Computed values

| Compound | Symmetry | System | experimental value | Method | Remark | Calculated smallest direct gap [eV] |
|---|---|---|---|---|---|---|
| Cd<sub>2</sub>HgS<sub>2</sub>Se | P3m1 | at 1.5 GPa | - | PBE | - | 0.196 |
| ordered Hf<sub>0.75</sub>Zr<sub>0.25</sub>S<sub>2</sub> | P2/m | - | - | PBE+D3(BJ) | - | 0.770 |
| hexagonal Ge<sub>2</sub>Sb<sub>2</sub>Te<sub>5</sub> | P-3m1 | -1% uniaxial strain along [11-20] | unstrained Ge2Sb2Te5 (hexagonal, P-3m1): optical gap = 0.5 eV | HSE06@PBE | - | 0.441 |
| La2YTaO7 | Cmmm | at 10 GPa | - | HSE06@PBE | - | 4.628 |
| BaTiO3 | Pm-3m | on the lattice of PbTiO3 | unstrained BaTiO3 (Pm-3m): band gap = 3.41 eV (thermal gap from high-temperature equilibrium conductivity (above 600 C), conductivity minimum vs PO2) | RPBE | - | 1.961 |
| ordered Sc<sub>0.5</sub>Al<sub>0.5</sub>N | P4/mmm | -2% biaxial strain in the (001) plane | - | rSCAN | - | 1.102 |
| BaCd<sub>2</sub>P<sub>2</sub> | P-3m1 | +0.5% biaxial strain in the (11-20) plane | unstrained BaCd2P2 (P-3m1): band gap = 1.46 eV (powder, photoluminescence) | PBEsol | - | 0.558 |
| ordered ZnS<sub>0.875</sub>Se<sub>0.125</sub> | P3m1 | at 10 GPa | - | HSE06@PBE | - | 3.215 |
| Bi<sub>4</sub>GeTe<sub>7</sub> | P-3m1 | - | band gap = 0.21 eV (electrical resistivity) | HSE06 | - | 0.911 |
| LaNbO<sub>4</sub> | P-4m2 | - | LaNbO4 (monoclinic fergusonite, C2/c): band gap = 4.35 eV (powder, UV-vis diffuse reflectance) | HSEsol | - | 3.342 |
| CaHgSnSe3 | P-6 | on the lattice of CaHgGeSe3 | - | HSE06 | - | 1.395 |
| ordered Mg<sub>0.5</sub>Zn<sub>0.5</sub>Se | R-3m | +2% uniaxial strain along [0001], other dimensions held | - | HSE06@PBE | - | 1.410 |
| Ge2N2O | Cmc21 | - | - | r²SCAN | - | 3.432 |
| ordered Si<sub>0.5</sub>Ge<sub>0.5</sub> | R-3m | - | - | HSE06 | - | 1.080 |
| Mg3ZnO4 | P4/mmm | -2.4% uniaxial strain along [001] | - | HSE06@PBE | - | 5.095 |
| La<sub>2</sub>PbHfO<sub>6</sub> | R-3 | at 3 GPa | - | HSE06@PBE | - | 3.639 |
| YNbO4 | P21 | -2.4% biaxial strain in the (100) plane, other dimensions held | unstrained YNbO4 (C2/c): optical gap = 4.3 eV (luminescence excitation spectrum) | HSE06@PBE | - | 4.601 |
| ordered Ga<sub>0.5</sub>Al<sub>0.5</sub>BN<sub>2</sub> | Cm | - | - | PBE0 | - | 6.104 |
| B2NP | Pmm2 | - | - | GW (G0W0 from PBEsol) | - | 2.348 |
| LiScF<sub>4</sub> | R-3m | at 6 GPa | - | LDA | - | 5.889 |
| ordered MoS<sub>1.75</sub>Se<sub>0.25</sub> | P3m1 | at 4 GPa | - | GFN1-xTB (tight binding) | doubtful: it relaxed to a cell whose proportions differ from the given one's by over 8% | 0.969 |
| Mg2Cd2Zn3O7 | R3m | +2.4% biaxial strain in the (0001) plane | - | BLYP+D3 | - | 0.332 |
| MoSSe | P6<sub>3</sub>mc | - | - | TPSS | - | 1.603 |
| Zn3SSeTe | P3m1 | +1.5% biaxial strain in the (0001) plane, other dimensions held | - | PBE+D3(BJ) | - | 0.429 |